* niobium metal(110) surface [Im$\bar{3}$m], film thickness 13.9 Å: PBEsol electron work function 4.62 eV [measured: work function = 4.63 eV ((110) face)]
* rutile-type molybdenum dioxide(001) surface, film thickness 6.7 Å: r2SCAN+rVV10 (remark: doubtful: it includes the strain energy of another functional's geometry) E$_{surf}$ 1.81 J/m²
* CaMgF$_{4}$ [Cmmm]: PBE+D3 formation energy -3.66 eV per atom
* D023 zirconium trialuminide(100) surface, film thickness 6.0 Å: PBE E$_{surf}$ 1.71 J/m²
* GaAl$_{3}$PAs$_{3}$(11$\bar{2}$0) surface [R3m], film thickness 8.0 Å: PBE E$_{surf}$ 0.69 J/m²
* Mn3Ge [Pm-3m], neutral Ge vacancy, 32-atom cell, Mn-rich: PBEsol formation energy E$_{f}$ 3.60 eV
* beta-gallium(II) sulfide [P6$_{3}$/mmc], nanosheet, layer count 2: HSE06@PBE computed lowest direct band-gap energy E$_{dir}$ 3.188 eV [measured: bulk GaS (P63/mmc): smallest direct gap = 2.92 eV (modulated reflectance at room temperature)]
* CdHg2ZnS4 [Cm], (010) surface, 10.3 Å film: PBE computed lowest direct band-gap energy E$_{dir}$ 1.093 eV
* HfNbCN [R3m]: PBEsol mean atomic volume 11.3 Å3/atom
* GeTi2O6 [C2], (001) surface, 11.9 Å film: PBE ionisation energy 7.01 eV
* MnNiTe$_{2}$ [R3m], nanosheet, 1-layer: LDA DOS within ~0.2 eV of E$_{F}$ 0.576 states/eV per atom, spin polarization near the Fermi level 46.39 %, highest spin moment of any atom 3.719 μB
* iron monosilicide, film, in (001) orientation,, thickness t ≈ 9 Å: revPBE (remark: doubtful) computed VBM–CBM gap 0.00 eV
* WSiGe(010) surface [Pmmn], film thickness 16.1 Å: PBE E$_{surf}$ 1.90 J/m²
* tin(IV) selenide(001) surface [Fd$\bar{3}$m], film thickness 11.1 Å: r²SCAN electron affinity 5.46 eV [measured: SnSe2 (P-3m1): electron affinity = 5.18 eV (n-type)]
* Na$_{4}$Mg$_{4}$Sb$_{3}$P [Cm], neutral missing Na atom (site 4 of 4), periodic cell with 48 atoms: revPBE (remark: doubtful) cell spin magnetic moment 0.415 μB, highest spin moment of any atom 0.042 μB
* ordered Cd$_{0.5}$Zn$_{0.5}$S [P3m1], substitutional Sb impurity at the Cd site, x_Sb = 25%: mBJ (remark: doubtful) cell spin magnetic moment 1 μB
* BiSb$_{3}$Se$_{3}$Te$_{3}$ [Cm], substitutional As impurity at the Se site (next to 3 Bi and 3 Sb), 1 of 9 replaced: PBE+D3(BJ) a-axis length 7.211 Å, b 4.151 Å, c lattice constant 19.47 Å, mean distance between the dopant and its 6 nearest neighbours 2.952 Å, lattice volume change on a per-atom basis -1.087 %
* CdMgBr$_{2}$I$_{2}$ [Pmm2], substitutional Se impurity at the I site (next to 2 Cd), 1 of 8 replaced: PBE+D3(BJ) substitutional energy 1.85 eV
* disilicon carbide [Imm2], neutral missing Si atom (next to 2 C), periodic cell with 30 atoms: GFN1-xTB (tight binding) DOS within ~0.4 eV of E$_{F}$ 0.103 states/eV per atom
* Zr2N2ClBr [R3m], sheet, 1 layer: r²SCAN computed VBM–CBM gap 2.07 eV
* 3C-gallium(III) phosphide(110) surface, film thickness 13.5 Å: CHGNet 0.3.0 (machine-learned potential) E$_{surf}$ 0.41 J/m² [measured: surface energy = 1.9 J/m² (zinc-blende, (110) face)]
* GaAl$_{3}$P$_{2}$Sb$_{2}$ [R3m], substitutional Te impurity at the P site (next to 1 Al and 3 Ga), x_Te = 25%: PBE a-axis length 4.217 Å, c lattice constant 42.05 Å, mean distance between the dopant and its 4 nearest neighbours 2.765 Å, lattice volume change on a per-atom basis 6.383 %
* Ti$_{8}$C$_{5}$ [R$\bar{3}$m], substitutional N impurity at the C site (site 3 of 3), 1 of 10 replaced: PBEsol substitutional energy -2.35 eV
* TiVCo$_{6}$N$_{2}$ [Fm$\bar{3}$m]: WC DOS within ~0.4 eV of E$_{F}$ 1.039 states/eV per atom, spin polarization near the Fermi level 10.23 %, highest spin moment of any atom 1.417 μB